Cu₃O₄ (C2/m, no. 12)
functional: r2SCAN
density ρ: 5.83 g/cm³
E_coh per atom: 3.91 eV/atom
DOS at the Fermi level: 0.243 per eV per atom

Cl₄Tc (Cmmm, no. 65)
functional: r²SCAN+rVV10
computed bandgap: 0.2 eV

O₉Pr₄Ra₃ (R3, no. 146)
functional: PBEsol
remark: 4f moments left out
net magnetic moment μ: 0.0 μB/atom

FeGe₃O₈ (Cmmm, no. 65)
functional: r²SCAN+U
ΔEf: -1.7 eV/atom

CdO₄Se (Cmcm, no. 63)
functional: r2SCAN
density ρ: 4.94 g/cm³
ΔE vs. competing phases: -34 meV per atom
E_coh per atom: 3.49 eV/atom

NiMnS2 (P3m1)
functional: r2SCAN
ΔEf: -0.7 eV/atom

O₄Rh₂Zn spinel
functional: PBE
net magnetic moment μ: 0.0 μB/atom

ordered Mg₀.₆₂₅Hg₀.₃₇₅ (P6₃/mcm, no. 193)
functional: PBE
cell volume per atom: 22 Å³/atom
measured: volume = 21.90 Å³/atom (diffraction)

BiPo₂Tl (P6₃/mmc, no. 194)
functional: HSE06 with spin-orbit coupling
computed bandgap: 0.0 eV

BaS₄SnTl₂ (Cc, no. 9)
functional: r²SCAN+rVV10
ΔEf: -1.0 eV/atom

Al₂F₇Na (I4/mmm, no. 139)
functional: r2SCAN
cell volume per atom: 10 Å³/atom

CrS₆Th₂V (P2₁/m, no. 11)
functional: r2SCAN
maximum local moment m_max: 3.28 μB
magnetisation μ0M: 0.00 T
energy of the lowest non-ferromagnetic order relative to the ferromagnetic state: -31.2 meV per magnetic atom

Hf₃Rh₅ (Pbam, no. 55)
functional: r2SCAN
density ρ: 13.52 g/cm³
ΔE vs. competing phases: -39 meV per atom
E_coh per atom: 6.73 eV/atom
DOS at the Fermi level: 0.39 per eV per atom

Li₁₃N₅Ni₂ (P6/mmm, no. 191)
functional: r2SCAN
net magnetic moment μ: 0.1 μB/atom

Cl₆CsLuSr (P312, no. 149)
functional: PBE
ΔEf: -2.4 eV/atom

KCr3S5 (C2/m)
functional: r2SCAN
cell volume per atom: 19 Å³/atom

CaTaS3 (Cmcm)
functional: r2SCAN
net magnetic moment μ: 0.1 μB/atom

HPZn (Cc, no. 9)
functional: r2SCAN
cell volume per atom: 17 Å³/atom

AgAuK₂S₂ (Pmma, no. 51)
functional: r2SCAN
density ρ: 4.57 g/cm³
ΔE vs. competing phases: 9 meV per atom
E_coh per atom: 3.15 eV/atom

BN (P6̄m2, no. 187)
functional: r²SCAN+rVV10
cell volume per atom: 9 Å³/atom
measured: BN (F-43m): volume = 5.91 Å³/atom (diffraction)

Cs₃F₃Mo₅S₁₀ (P1̄, no. 2)
functional: r²SCAN+rVV10
net magnetic moment μ: 0.0 μB/atom

Ni₅O₆ (Cm, no. 8)
functional: r²SCAN+U
density ρ: 5.97 g/cm³
DOS at the Fermi level: 0.076 per eV per atom

CaMg₈O₉ (Immm, no. 71)
functional: HSE06
computed smallest direct band-gap energy Eg,dir: 6.21 eV

LaPtGe (R32)
functional: r2SCAN
net magnetic moment μ: 0.0 μB/atom